Calculated properties

C3H3N7O3 (#2) (+0.8% isotropic strain within the (100) plane) was studied in PET-MAD-S 1.6+D3(BJ) (machine-learned potential), where its volume equals 10.9 Å^3/atom. As measured, unstrained C3H3N7O3 (P-1) has a volume of 10.86 Å³/atom (150 K, diffraction). Within r²SCAN, RbLiTeBr4Cl2 (#5) is found to have a theoretical VBM–CBM gap of 2.87 eV. Pb2Si3O8 (#12) was studied in GGA-PBEsol (remark: doubtful: it relaxed to a cell whose proportions differ from the given one's by over 8%), where its formation energy equals -2.28 eV/atom. Within r2SCAN+rVV10, IrSeBr (#59) is found to have a theoretical VBM–CBM gap of 0.00 eV.